DFT results

Formula; Space group; Case; experimental value; Theory; Volume [Å³/atom]
W6Ir5Pt intermetallic; #25; at 10 GPa; -; r2SCAN; 15
magnesium hafnium nitride Mg4HfN4; #215; -; -; PET-OMAD-S (machine-learned potential); 13
ordered Ga0.5Al0.5P; #115; +2.4% biaxial strain in the (110) plane; -; PW91; 21
wurtzite ZnS; P63mc; -; volume = 19.81 Å³/atom (diffraction); PBEsol; 19
lithium hafnium oxide Li8HfO6; #148; +2% biaxial strain in the (0001) plane; -; PET-OMat-S (machine-learned potential); 9
tantalum boride TaB2; #194; -; TaB2 (P6/mmm): volume = 8.93 Å³/atom (diffraction); MACE-MPA-0 (machine-learned potential); 10
MgCdHF3; #63; +0.5% biaxial strain in the (001) plane; -; PET-OMat-S (machine-learned potential); 13
IrRh2Al3; Cmmm; -; -; PET-OMAD-S (machine-learned potential); 13
Mo; #229; -; volume = 15.58 Å³/atom (diffraction); rev-vdW-DF2; 16
ordered SnHf0.5Zr0.5O3; #160; -; -; SevenNet-0 (machine-learned potential); 15
Ni4MgSn; P-6m2; at 10 GPa; -; revPBE; 13
scandium magnesium oxide Sc2MgO4; #160; -; -; SevenNet-l3i5 (machine-learned potential); 12
Sb2Se3; Pnma; -1% biaxial strain in the (100) plane; unstrained Sb2Se3 (Pnma): volume = 27.09 Å³/atom (diffraction); PET-OMAD-S+D3(BJ) (machine-learned potential); 24
Ag6GaBi; Pmm2; -1.5% biaxial strain in the (001) plane; -; PBEsol; 19
Al3B5C; #38; -1.5% biaxial strain in the (001) plane; -; PBE; 8
ST12 Ge; -; -; volume = 20.45 Å³/atom (diffraction); r2SCAN; 21
Sr3Ge2As4; P21/c; -1% biaxial strain in the (001) plane; unstrained Sr3Ge2As4 (P21/c): volume = 27.21 Å³/atom (diffraction); PBEsol; 27
α-quartz SiO2; P3221; +1% biaxial strain in the (0001) plane; unstrained SiO2 (P3221): volume = 12.56 Å³/atom (298 K, diffraction); PET-OMAD-S+D3(BJ) (machine-learned potential); 13
tantalum zirconium nitride TaZrN2; #156; at 6 GPa; -; PBE; 14
rock-salt GeC; Fm-3m; -; -; MACE-MPA-0 (machine-learned potential); 11
lutetium ruthenium carbide LuRu3C; #221; +1.2% biaxial strain in the (110) plane; -; SevenNet-0 (machine-learned potential); 14
Cd2SbI; #187; at 0.5 GPa; -; SevenNet-0 (machine-learned potential); 31
BaSrZrSnO6; #84; -; -; MACE-MPA-0 (machine-learned potential); 15
ordered Li2Sn0.5Si0.5P2; #38; at 3 GPa; -; PBE; 17